Computed values

| Formula | Space group | experimental value | Theory | Remark | Result |
|---|---|---|---|---|---|
| C6H11ClNO2Rh | P-1 | - | r2SCAN+rVV10 | - | bandgap pressure coefficient αP -98.1 meV/GPa; calculated band-gap deformation potential dE_g/d ln V 0.98 eV; calculated logarithmic volume derivative of the minimum direct bandgap 0.93 eV; B 10.0 GPa |
| SrYBS4 | P21/m | - | r2SCAN | - | bandgap pressure coefficient αP -26.9 meV/GPa; calculated band-gap deformation potential dE_g/d ln V 1.47 eV; calculated logarithmic volume derivative of the minimum direct bandgap 0.56 eV; B 54.6 GPa |
| Sr6Bi2AsN | P21/c | - | r2SCAN+rVV10 | - | bandgap pressure coefficient αP 71.5 meV/GPa; calculated band-gap deformation potential dE_g/d ln V -2.79 eV; calculated logarithmic volume derivative of the minimum direct bandgap -2.79 eV; B 39.0 GPa |
| TiSn7O16 | Immm | - | r2SCAN | - | bandgap pressure coefficient αP 50.5 meV/GPa; calculated band-gap deformation potential dE_g/d ln V -10.4 eV; B 207 GPa |
| CaV3O8 | C2/m | - | r2SCAN+U | - | bandgap pressure coefficient αP -15.8 meV/GPa; calculated band-gap deformation potential dE_g/d ln V 0.97 eV; calculated logarithmic volume derivative of the minimum direct bandgap 0.23 eV; d ln M/d ln V 0.16; B 61.3 GPa |
| La3AlTiSe7 | P63 | - | r2SCAN+rVV10 | - | bandgap pressure coefficient αP -17.5 meV/GPa; calculated band-gap deformation potential dE_g/d ln V 0.91 eV; calculated logarithmic volume derivative of the minimum direct bandgap 0.79 eV; d ln M/d ln V 0.04; B 52.1 GPa |
| NiSc7I12 | R-3 | - | r2SCAN+rVV10 | - | bandgap pressure coefficient αP -22.4 meV/GPa; calculated band-gap deformation potential dE_g/d ln V 0.55 eV; calculated logarithmic volume derivative of the minimum direct bandgap -0.01 eV; d ln M/d ln V 0.33; B 24.7 GPa |
| CaZnGe2N4 | I-4 | - | r2SCAN | - | bandgap pressure coefficient αP 36.4 meV/GPa; calculated band-gap deformation potential dE_g/d ln V -4.79 eV; calculated logarithmic volume derivative of the minimum direct bandgap -3.29 eV; B 131 GPa |
| BaNiTeO6 | P312 | - | r2SCAN+U | - | bandgap pressure coefficient αP 16.6 meV/GPa; calculated band-gap deformation potential dE_g/d ln V -1.70 eV; calculated logarithmic volume derivative of the minimum direct bandgap -1.70 eV; B 103 GPa |
| Ag2MgSnSe4 | I-42m | - | r2SCAN+rVV10 | - | bandgap pressure coefficient αP 23.0 meV/GPa; calculated band-gap deformation potential dE_g/d ln V -1.20 eV; calculated logarithmic volume derivative of the minimum direct bandgap -1.20 eV; B 52.1 GPa |
| YNbO2(TeO3)2 | Cmce | - | r2SCAN | - | bandgap pressure coefficient αP 26.6 meV/GPa; calculated band-gap deformation potential dE_g/d ln V -1.80 eV; calculated logarithmic volume derivative of the minimum direct bandgap -2.52 eV; B 67.5 GPa |
| Ce(H2PO2)3·H2O | P-1 | - | r2SCAN+rVV10 | - | bandgap pressure coefficient αP -5.5 meV/GPa; calculated band-gap deformation potential dE_g/d ln V 0.14 eV; calculated logarithmic volume derivative of the minimum direct bandgap 0.13 eV; d ln M/d ln V 0.00; B 25.8 GPa |
| CuMg2GaSe4 | I-42m | - | r2SCAN | - | bandgap pressure coefficient αP 77.1 meV/GPa; calculated band-gap deformation potential dE_g/d ln V -4.45 eV; calculated logarithmic volume derivative of the minimum direct bandgap -4.45 eV; B 57.7 GPa |
| BiCdSe2I | C2/m | - | r2SCAN+rVV10 | - | bandgap pressure coefficient αP 32.7 meV/GPa; calculated band-gap deformation potential dE_g/d ln V -1.19 eV; calculated logarithmic volume derivative of the minimum direct bandgap -1.38 eV; B 36.4 GPa |
| Al2Ge2O7 | C2/m | - | r2SCAN | - | bandgap pressure coefficient αP 43.8 meV/GPa; calculated band-gap deformation potential dE_g/d ln V -8.08 eV; calculated logarithmic volume derivative of the minimum direct bandgap -8.06 eV; B 185 GPa |
| PbTi2O6 | C2/m | - | r2SCAN | - | bandgap pressure coefficient αP 31.1 meV/GPa; calculated band-gap deformation potential dE_g/d ln V -4.91 eV; calculated logarithmic volume derivative of the minimum direct bandgap -5.54 eV; B 158 GPa |
| LiMgPO4 | Pnma | - | r2SCAN | - | bandgap pressure coefficient αP 66.2 meV/GPa; calculated band-gap deformation potential dE_g/d ln V -6.44 eV; calculated logarithmic volume derivative of the minimum direct bandgap -6.44 eV; B 97.2 GPa |
| NH4Eu(SO4)2 | P21/c | - | r2SCAN+rVV10 | - | bandgap pressure coefficient αP 23.6 meV/GPa; calculated band-gap deformation potential dE_g/d ln V -1.07 eV; calculated logarithmic volume derivative of the minimum direct bandgap -1.10 eV; d ln M/d ln V 0.11; B 45.6 GPa |
| BaZrGe3O9 | P-6c2 | - | r2SCAN | - | bandgap pressure coefficient αP 43.5 meV/GPa; calculated band-gap deformation potential dE_g/d ln V -4.15 eV; calculated logarithmic volume derivative of the minimum direct bandgap -4.05 eV; B 95.4 GPa |
| celestine (strontium sulphate) | - | bulk modulus = 82.5 GPa (celestite, isotropic polycrystal average) | r2SCAN | - | bandgap pressure coefficient αP 92.5 meV/GPa; calculated band-gap deformation potential dE_g/d ln V -6.23 eV; calculated logarithmic volume derivative of the minimum direct bandgap -5.95 eV; B 67.4 GPa |
| CuScSnS4 | Imma | - | r2SCAN | - | bandgap pressure coefficient αP 15.1 meV/GPa; calculated band-gap deformation potential dE_g/d ln V -1.21 eV; calculated logarithmic volume derivative of the minimum direct bandgap -1.21 eV; B 79.6 GPa |
| LaOSe | Cmce | - | r2SCAN | - | bandgap pressure coefficient αP 4.9 meV/GPa; calculated band-gap deformation potential dE_g/d ln V -0.42 eV; calculated logarithmic volume derivative of the minimum direct bandgap -1.22 eV; B 86.7 GPa |
| calcium ferrite (CaFe2O4) | - | bulk modulus = 159 GPa (single crystal, single-crystal X-ray diffraction under pressure) | r2SCAN+U | - | bandgap pressure coefficient αP -8.4 meV/GPa; calculated band-gap deformation potential dE_g/d ln V 1.49 eV; calculated logarithmic volume derivative of the minimum direct bandgap 1.42 eV; d ln M/d ln V 0.08; B 179 GPa |
| C13H28N2O13 | P1 | - | r2SCAN+rVV10 | - | bandgap pressure coefficient αP -7.3 meV/GPa; calculated band-gap deformation potential dE_g/d ln V 0.15 eV; calculated logarithmic volume derivative of the minimum direct bandgap -0.98 eV; B 21.1 GPa |
| Rb2RuCl4F2 | C2/m | - | r2SCAN+rVV10 | - | bandgap pressure coefficient αP -51.9 meV/GPa; calculated band-gap deformation potential dE_g/d ln V 0.82 eV; calculated logarithmic volume derivative of the minimum direct bandgap 0.77 eV; d ln M/d ln V 0.04; B 15.9 GPa |
| PrTm3S6 | P21/m | - | r2SCAN | 4f levels left out | bandgap pressure coefficient αP -35.9 meV/GPa; calculated band-gap deformation potential dE_g/d ln V 2.88 eV; calculated logarithmic volume derivative of the minimum direct bandgap 2.88 eV; B 80.1 GPa |
| BiGaTeO6 | P-31c | - | r2SCAN | - | bandgap pressure coefficient αP 12.0 meV/GPa; calculated band-gap deformation potential dE_g/d ln V -1.77 eV; calculated logarithmic volume derivative of the minimum direct bandgap -1.75 eV; B 147 GPa |
| manganese(II) tellurite (MnTeO3) | Pnma | - | r2SCAN+U | - | bandgap pressure coefficient αP -30.2 meV/GPa; calculated band-gap deformation potential dE_g/d ln V 2.58 eV; calculated logarithmic volume derivative of the minimum direct bandgap 2.41 eV; d ln M/d ln V 0.09; B 85.4 GPa |
| ZrSe2S | P21/m | - | r2SCAN+rVV10 | - | bandgap pressure coefficient αP -125 meV/GPa; calculated band-gap deformation potential dE_g/d ln V 4.12 eV; calculated logarithmic volume derivative of the minimum direct bandgap 1.36 eV; B 32.9 GPa |
| CuAl3P2Se2 | P-4m2 | - | r2SCAN | - | bandgap pressure coefficient αP -12.3 meV/GPa; calculated band-gap deformation potential dE_g/d ln V 1.00 eV; calculated logarithmic volume derivative of the minimum direct bandgap 0.85 eV; B 81.0 GPa |
| La3MoN5 | I4/mcm | - | r2SCAN | - | bandgap pressure coefficient αP -12.8 meV/GPa; calculated band-gap deformation potential dE_g/d ln V 1.63 eV; calculated logarithmic volume derivative of the minimum direct bandgap 2.01 eV; B 128 GPa |
| BaSr2VF8 | P2/m | - | r2SCAN+U | - | bandgap pressure coefficient αP 4.9 meV/GPa; calculated band-gap deformation potential dE_g/d ln V -0.34 eV; calculated logarithmic volume derivative of the minimum direct bandgap -0.40 eV; d ln M/d ln V 0.04; B 69.5 GPa |